HSE predicts that Sr3CaO [Pm-3m, No. 221] has an electronic DOS in a window of about ±0.2 eV centered on the Fermi energy of 0.363 states/eV per atom.

MS-PBEl predicts that Zn3Sn5 [Pmmm, No. 47] (remark: doubtful) has an electronic DOS in a window of about ±0.2 eV centered on the Fermi energy of 0.399 states/eV per atom.

HSE gives δ-tungsten mononitride (+4.5% uniaxial strain along [0001], other dimensions held) an electronic DOS in a window of about ±0.2 eV centered on the Fermi energy of 0.474 states/eV per atom, a ⟨vF⟩ of 7.858 10⁵ m/s, an E(ε) − E(0) of 42.90 meV atom⁻¹ and a σ (uniaxial, tension positive) of 30.55 GPa.

GGA-PBEsol gives Cr3FeS4 [I-42m] (remark: doubtful) an electronic DOS in a window of about ±0.2 eV centered on the Fermi energy of 0.698 states/eV per atom, a spin polarization near the Fermi level of 82.45 % and a highest spin magnetic moment among all atomic sites of 2.997 μB.

GGA-PBEsol predicts that RuCo2PdNi4 [Pmmm, No. 47] has an electronic DOS in a window of about ±0.2 eV centered on the Fermi energy of 1.640 states/eV per atom, a spin polarization near the Fermi level of -32.45 %, a highest spin magnetic moment among all atomic sites of 1.445 μB, a MAE (positive for easy axis) of -0.025 meV atom⁻¹, a magnetocrystalline anisotropy constant K (K > 0 for an easy axis) of -0.353 MJ/m³ and an orbital magnetic moment of the most magnetic element of 0.079 μB.

vdW-DF-cx gives Pt3Ge [I4/mcm, No. 140] (at 6 GPa) (remark: doubtful: the average over energy may be far from the value at the Fermi level itself, and can even change the other way) an electronic DOS in a window of about ±0.2 eV centered on the Fermi energy of 0.253 states/eV per atom.

SG4 gives Sc5PSe4 [I4/m, No. 87] (at 4 GPa) an electronic DOS in a window of about ±0.2 eV centered on the Fermi energy of 0.479 states/eV per atom.

r²SCAN predicts that MnGe [P213] has an electronic DOS in a window of about ±0.2 eV centered on the Fermi energy of 0.497 states/eV per atom, a spin polarization near the Fermi level of -15.61 % and a highest spin magnetic moment among all atomic sites of 2.854 μB. In the lab, it shows an ordered moment of 1.81 μB (B20, for Mn, neutron powder diffraction).

r2SCAN+SOC gives NiAgCu6 [Pmm2, No. 25] (+2% biaxial strain in the (010) plane) an electronic DOS in a window of about ±0.2 eV centered on the Fermi energy of 0.377 states/eV per atom.

HSE12s predicts that Zr2WGe2 [P4/mbm, No. 127] has an electronic DOS in a window of about ±0.2 eV centered on the Fermi energy of 0.228 states/eV per atom.

WC predicts that Pd2CdIn5 [Amm2, No. 38] (at 2 GPa) has an electronic DOS in a window of about ±0.2 eV centered on the Fermi energy of 0.327 states/eV per atom.

GGA-PBEsol gives SrFe2Se4 [I4/m, No. 87] (+2.4% biaxial strain in the (001) plane) an electronic DOS in a window of about ±0.2 eV centered on the Fermi energy of 0.710 states/eV per atom, a spin polarization near the Fermi level of -31.90 %, a highest spin magnetic moment among all atomic sites of 0.577 μB, an E(ε) − E(0) of 5.673 meV atom⁻¹ and an average in-plane normal stress (+ tensile, − compressive) of 1.782 GPa.

r2SCAN+rVV10 predicts that FeTi2Si2 [Immm] (+1.5% shear strain between [001] and [010]) has an electronic DOS in a window of about ±0.2 eV centered on the Fermi energy of 0.684 states/eV per atom.

PBEsol+SOC gives PtCu6 [R-3, No. 148] (on the lattice of NiCu6) an electronic DOS in a window of about ±0.2 eV centered on the Fermi energy of 0.303 states/eV per atom.

N12-SX predicts that MnP-type iridium monosilicide has an electronic DOS in a window of about ±0.2 eV centered on the Fermi energy of 0.249 states/eV per atom.

WC gives PbHgSe2 [P4/mmm, No. 123] an electronic DOS in a window of about ±0.2 eV centered on the Fermi energy of 0.342 states/eV per atom.

r2SCAN+D3(BJ) gives V4ZnAlC2 [P-6m2] (+3% uniaxial strain along [1-100], other dimensions held) an electronic DOS in a window of about ±0.2 eV centered on the Fermi energy of 0.590 states/eV per atom, an E(ε) − E(0) of 11.09 meV atom⁻¹ and a σ (uniaxial, tension positive) of 10.01 GPa.

OFR2 predicts that Zr3Ir2RhGa3 [P-62m, No. 189] has an electronic DOS in a window of about ±0.2 eV centered on the Fermi energy of 0.504 states/eV per atom.

DFT-LDA predicts that TiZnSn [P63/mmc] (on the lattice of TiZnAl) has an electronic DOS in a window of about ±0.2 eV centered on the Fermi energy of 1.007 states/eV per atom.

r²SCAN gives BaLaTi2O6 [P4/mmm, No. 123] (at 15 GPa) an electronic DOS in a window of about ±0.2 eV centered on the Fermi energy of 0.246 states/eV per atom.

r²SCAN predicts that Ti5MoCo4 [P4/mmm, No. 123] (+2.25% biaxial strain in the (001) plane, other dimensions held) has an electronic DOS in a window of about ±0.2 eV centered on the Fermi energy of 0.997 states/eV per atom, an E(ε) − E(0) of 16.56 meV atom⁻¹ and an average in-plane normal stress (+ tensile, − compressive) of 9.159 GPa.

GGA-PBEsol gives Sr2NiTaO6 [Fm-3m, No. 225] an electronic DOS in a window of about ±0.2 eV centered on the Fermi energy of 0.149 states/eV per atom, a spin polarization near the Fermi level of 98.90 %, an isotropic shear modulus μ (Hill approximation) of 80.18 GPa, a Hill-averaged Young's modulus of 208.8 GPa, a stiffness matrix element C11 of 261.9 GPa and a stiffness matrix element C12 of 132.7 GPa.

r²SCAN gives Nb4FeIr3 [I4/mmm, No. 139] an electronic DOS in a window of about ±0.2 eV centered on the Fermi energy of 0.990 states/eV per atom, an isotropic shear modulus μ (Hill approximation) of 76.22 GPa, a Hill-averaged Young's modulus of 208.3 GPa, a stiffness matrix element C11 of 306.9 GPa, a stiffness matrix element C12 of 243.4 GPa and a stiffness matrix element C13 of 207.1 GPa.

r²SCAN predicts that MgLaNi2Al2 [P-3m1, No. 164] (on the lattice of MgLaNi2Ga2) has an electronic DOS in a window of about ±0.2 eV centered on the Fermi energy of 0.596 states/eV per atom.